DFT-r2SCAN gives hexagonal Al$_3$FeSc$_3$Si$_2$ in P-62m a Néel transition temperature of 148 K and a slowest magnon speed of 30 km/s.

DFT-r2SCAN gives tetragonal Al$_8$Cr$_4$Yb in I4/mmm a Néel transition temperature of 1620 K, a Weiss temperature θ$_W$ of -1310 K, a total magnon bandwidth W$_{mag}$ of 423 meV and a maximum magnon velocity v$_{max}$ of 100 km/s.

r2SCAN+U predicts that orthorhombic Ag$_2$EuGeSe$_4$ in I222 has a Néel transition temperature of 6.6 K, a MFA critical temperature T$_c$ of 8.7 K, a Weiss temperature θ$_W$ of -8.9 K, a total magnon bandwidth W$_{mag}$ of 0.66 meV and a maximum magnon velocity v$_{max}$ of 0.39 km/s.

DFT-r2SCAN predicts that tetragonal AgMg$_4$Sc in P4/mmm has a Néel transition temperature of 76 K, a Weiss temperature θ$_W$ of 184 K and a total magnon bandwidth W$_{mag}$ of 425 meV.

DFT-r2SCAN gives tetragonal ZnFeSrP in P4/nmm a Néel transition temperature of 279 K.

DFT-r2SCAN predicts that SrMnPF in P4/nmm has a Néel transition temperature of 197 K, a MFA critical temperature T$_c$ of 1110 K, a total magnon bandwidth W$_{mag}$ of 136 meV and a maximum magnon velocity v$_{max}$ of 31 km/s.

DFT-r2SCAN gives ZnMnSnO4 in P4122 a Néel transition temperature of 62 K, a MFA critical temperature T$_c$ of 196 K, a Weiss temperature θ$_W$ of -195 K, a total magnon bandwidth W$_{mag}$ of 20 meV, a maximum magnon velocity v$_{max}$ of 6.6 km/s and a slowest magnon speed of 3.3 km/s.

DFT-r2SCAN predicts that rhombohedral Cr$_3$V$_4$ in R-3m (remark: The state that began with all its spins parallel has lost its moments, and lies 16 meV per spin above this order in r2SCAN, which is far less than parallel spins do in the model. So its spins don't follow the model, and none of these values can be relied on) has a Néel transition temperature of 775 K and a total magnon bandwidth W$_{mag}$ of 688 meV.

r2SCAN+U predicts that orthorhombic FeK$_2$F$_5$ in Pnma has a Néel transition temperature of 8.5 K. Experimentally, FeK2F5 (Pna21) has a Néel temperature of 6.95 K (Mössbauer).

DFT-r2SCAN gives orthorhombic Mn$_3$Fr$_2$S$_4$ in Ibam a Néel transition temperature of 163 K and a MFA critical temperature T$_c$ of 989 K.

DFT-r2SCAN predicts that monoclinic Cr$_2$Ag$_2$SiS$_6$ in C2/m has a Néel transition temperature of 60 K, a MFA critical temperature T$_c$ of 171 K, a total magnon bandwidth W$_{mag}$ of 32 meV, a maximum magnon velocity v$_{max}$ of 13 km/s and a slowest magnon speed of 3.6 km/s.

DFT-r2SCAN gives orthorhombic Ca$_2$MnO$_4$ (dicalcium manganate) in Cmce a Néel transition temperature of 74 K, a MFA critical temperature T$_c$ of 172 K, a Weiss temperature θ$_W$ of -204 K, a total magnon bandwidth W$_{mag}$ of 32 meV, a maximum magnon velocity v$_{max}$ of 13 km/s and a slowest magnon speed of 0.72 km/s. Experiment gives Ca2MnO4 (I41/acd) a Néel temperature of 114 K.

DFT-r2SCAN predicts that monoclinic Mn$_2$Sr$_2$Si$_2$C in C2/m has a Néel transition temperature of 865 K, a maximum magnon velocity v$_{max}$ of 59 km/s and a slowest magnon speed of 40 km/s.

DFT-r2SCAN gives triclinic V$_2$La$_2$N$_5$ in P1 a Néel transition temperature of 58 K and a slowest magnon speed of 1.3 km/s.

DFT-r2SCAN gives tetragonal Cu$_2$SrBaO$_4$ in P4/mmm a Néel transition temperature of 155 K, a MFA critical temperature T$_c$ of 310 K and a slowest magnon speed of 21 km/s.

DFT-r2SCAN gives rhombohedral PtNi$_2$CoSc$_4$ in R-3m a Néel transition temperature of 402 K, a MFA critical temperature T$_c$ of 442 K, a Weiss temperature θ$_W$ of -49 K and a total magnon bandwidth W$_{mag}$ of 210 meV.

DFT-r2SCAN gives Ca4Ru2O9 in P21/c a Néel transition temperature of 92 K, a MFA critical temperature T$_c$ of 189 K and a slowest magnon speed of 6.4 km/s.

DFT-r2SCAN predicts that trigonal TiMn$_2$Sr$_3$O$_9$ in P-3m1 has a Néel transition temperature of 109 K, a MFA critical temperature T$_c$ of 204 K and a slowest magnon speed of 9.7 km/s.

DFT-r2SCAN gives tetragonal Fe$_2$ZrSiP in I4mm a Néel transition temperature of 228 K, a MFA critical temperature T$_c$ of 376 K and a total magnon bandwidth W$_{mag}$ of 333 meV.

r2SCAN+U predicts that KLiMn2Si4O12 in C2/m has a Néel transition temperature of 7.1 K.

DFT-r2SCAN gives monoclinic CoKRbO$_3$ in P2$_1$/m a Néel transition temperature of 34 K, a MFA critical temperature T$_c$ of 72 K, a Weiss temperature θ$_W$ of -78 K, a total magnon bandwidth W$_{mag}$ of 13 meV, a maximum magnon velocity v$_{max}$ of 5.3 km/s and a slowest magnon speed of 1.5 km/s.

DFT-r2SCAN predicts that monoclinic RuLi$_3$O$_4$ in P2/c has a Néel transition temperature of 43 K, a MFA critical temperature T$_c$ of 87 K, a Weiss temperature θ$_W$ of -160 K, a total magnon bandwidth W$_{mag}$ of 18 meV, a maximum magnon velocity v$_{max}$ of 6.7 km/s and a slowest magnon speed of 4.1 km/s. Experiment gives it a Néel temperature of 40 K (by neutron diffraction, on a powder) and a highest magnon energy of 8.5 meV (at 5 K, by inelastic neutron scattering, on a powder).

DFT-r2SCAN predicts that tetragonal PtPdTi$_2$ in P4/mmm has a Néel transition temperature of 133 K and a Weiss temperature θ$_W$ of 240 K.

DFT-r2SCAN predicts that Mo2CrSi in P42/mmc (remark: The state that began with all its spins parallel has lost its moments, and lies 177 meV per spin above this order in r2SCAN, which is far less than parallel spins do in the model. So its spins don't follow the model, and none of these values can be relied on) has a Néel transition temperature of 546 K.